Computed values

1. ScZr₂AgCu₂Al₃ (Amm2): r2SCAN+D3(BJ) volume per atom 17.0 Å3/atom
2. AlB2-type niobium diboride: DFT-PBEsol volume per atom 9.1 Å3/atom
3. WZn₂Ga (P4/mmm): PET-OMat-S (machine-learned potential) volume per atom 14.8 Å3/atom
4. Ti₂GaN (R3m): SevenNet-l3i5 (machine-learned potential) volume per atom 13.1 Å3/atom
5. RbGaBr₂Cl (P1̄): DFT (LDA) volume per atom 31.4 Å3/atom
6. TiSe2 (Pbcn): DFT (LDA) volume per atom 20.4 Å3/atom [observed: TiSe2 (P-3m1): volume = 21.60 Å³/atom (diffraction)]
7. MgRh₅ (R32), at p = 3 GPa: SCAN+rVV10 volume per atom 13.6 Å3/atom
8. NbZrCN (Pmm2): r2SCAN+D3(BJ)-ATM+SOC volume per atom 11.6 Å3/atom
9. Nb₃Mo₃AgAl (R3): DFT-HSE06 volume per atom 16.3 Å3/atom
10. ordered Cd₀.₆Mg₀.₄S₀.₂Te₀.₈ (R3m): PET-OMAD-S (machine-learned potential) volume per atom 31.7 Å3/atom
11. Ti₂MoGe₂Si₄ (C222): DFT-r2SCAN volume per atom 14.3 Å3/atom
12. Mg₂Nb₂S₇ (C2/m): DFT-r2SCAN volume per atom 24.8 Å3/atom
13. LaNiCuGa (R3m), uniaxial [11̄00] strain of +1.5%: DFT-HSE06 volume per atom 19.2 Å3/atom
14. TaNb₃AsBi₃ (Pmm2): DFT-HSE06 volume per atom 21.2 Å3/atom
15. BeCd₃Te₃Se (R3m): BEEF-vdW volume per atom 31.5 Å3/atom
16. Ga2Al2AsSb3 (P3m1), -2% biaxial strain in the (11-20) plane: DFT-r2SCAN volume per atom 26.9 Å3/atom
17. CuScBiCrO₆ (Cm): PET-OMat-S (machine-learned potential) volume per atom 11.9 Å3/atom
18. CsAgS (P6₃/mmc): PBEsol+D3(BJ) volume per atom 27.1 Å3/atom
19. zinc-blende BeSe (F-43m), +0.5% biaxial strain in the (001) plane: DFT (LDA) volume per atom 16.5 Å3/atom
20. ordered CdS₀.₅Te₀.₅ (I4̄2d): DFT-PBEsol volume per atom 29.0 Å3/atom
21. tetragonal perovskite potassium niobate: DFT-r2SCAN volume per atom 13.0 Å3/atom [observed: volume = 12.98 Å³/atom (diffraction)]
22. InGa₅BAs₇ (R3m): DFT (LDA) volume per atom 21.7 Å3/atom
23. Ti₃Se (Cmcm): optPBE-vdW volume per atom 16.6 Å3/atom
24. ordered In₀.₅Al₀.₅P₀.₅Sb₀.₅ (Pmm2), at p = 6 GPa: DFT-r2SCAN volume per atom 25.1 Å3/atom
25. VWTaRu (F4̄3m): MS2 volume per atom 14.8 Å3/atom
26. LaRhAs (I4₁md), (001)-plane biaxial strain: -0.75%: SOGGA volume per atom 21.0 Å3/atom [observed: unstrained LaRhAs (I41md): volume = 21.84 Å³/atom (diffraction)]
27. Bi₃ScSe₃Te₃ (R3m): PET-MAD-S 1.6+D3(BJ) (machine-learned potential) volume per atom 30.5 Å3/atom
28. Sn3S5Se (R3): r2SCAN+rVV10 volume per atom 23.7 Å3/atom
29. HfZr₂ (P6/mmm), (0001)-plane biaxial strain: -1.5%: HSE03 volume per atom 22.2 Å3/atom
30. BeMgSe₂ (I4̄2d): DFT (LDA) volume per atom 20.4 Å3/atom
31. ordered Sr₀.₅Ca₀.₅SnO₃ (Imm2): SevenNet-0+D3(BJ) (machine-learned potential) volume per atom 13.1 Å3/atom
32. Au₂AsPO₈ (C2), uniaxial [010] strain of +1.2%: SCAN+rVV10 (remark: doubtful: it relaxed to a cell whose proportions differ from the given one's by over 8%) volume per atom 14.1 Å3/atom